Simulation summary

- tetragonal K2CaH4 (I4/mmm): SevenNet-0 (machine-learned potential) volume 19.8 Å³ per atom
- orthorhombic Nb4WCr3N4 (Amm2), uniaxial strain ∥ [100]: +1%: DFT (PBEsol) volume 11.3 Å³ per atom
- trigonal Cd3ZnS3Te (P3m1): Stillinger-Weber (force field) volume 25.4 Å³ per atom
- hexagonal LaCo (P63/mmc), under biaxial strain of +0.5% in the (0001) plane: MACE-MPA-0 (machine-learned potential) volume 22.6 Å³ per atom
- tetragonal Ti4VGe3 (I4/mcm), uniaxial strain ∥ [110]: +1.2%: DFT (PBEsol) volume 15.1 Å³ per atom
- monoclinic Hf2CN (C2/m): DFT (PBEsol) volume 11.8 Å³ per atom
- triclinic Sb4Ta2O11 (P-1), under biaxial strain of +1.5% in the (001) plane: MACE-MPA-0+D3(BJ) (machine-learned potential) volume 14.9 Å³ per atom
- Ba5SnS6 (C2/m), +3% biaxial strain in the (100) plane: hybrid DFT (HSE06) volume 32.5 Å³ per atom
- tetragonal Mg5CoNi2O8 (P4/mmm): DFT (r2SCAN) (remark: not the ground state) volume 9.3 Å³ per atom
- orthorhombic Sc6AsS4 (Cmcm): DFT (r2SCAN) volume 18.6 Å³ per atom
- cubic VPt7 (Fm-3m), 2 GPa: DFT (r2SCAN) volume 15.0 Å³ per atom
- Ta4Ru2NiAl9 (P4mm): HSE12s volume 15.1 Å³ per atom
- tetragonal FeCo2Ga (P4/mmm): DFT (r2SCAN) volume 11.5 Å³ per atom [experimental value: FeCo2Ga (Fm-3m): volume = 11.80 Å³/atom (diffraction)]
- orthorhombic zinc tin nitride (Pna21): r2SCAN+D3(BJ) volume 13.4 Å³ per atom
- SbTeSe3 (P21/m), at 6 GPa: PET-OMat-S (machine-learned potential) volume 24.9 Å³ per atom
- Sr4PbS5 (I4/m): DFT (PBEsol) volume 26.5 Å³ per atom
- orthorhombic Sc2TaNbO8 (Pnc2): DFT (PBEsol) volume 11.5 Å³ per atom
- MnRh2Ga (Fm-3m), spins parallel: r2SCAN-L volume 13.8 Å³ per atom
- orthorhombic Rh5PtAl6 (Cmmm): DFT (PBEsol) volume 13.3 Å³ per atom
- cubic Ca6Sc2O (Fm-3m): r2SCAN+D3(BJ)-ATM volume 30.7 Å³ per atom
- hexagonal Co5Al (P-62m), 8 GPa: DFT (LDA) volume 10.1 Å³ per atom
- monoclinic Li2Au2SeS (C2/m), under biaxial strain of +1% in the (010) plane: DFT (r2SCAN) volume 23.6 Å³ per atom
- trigonal Hf2FeCu3Al2 (P3m1): DFT (PBEsol) volume 14.6 Å³ per atom
- orthorhombic ScMnAl (Imma): DFT (PBEsol) volume 15.7 Å³ per atom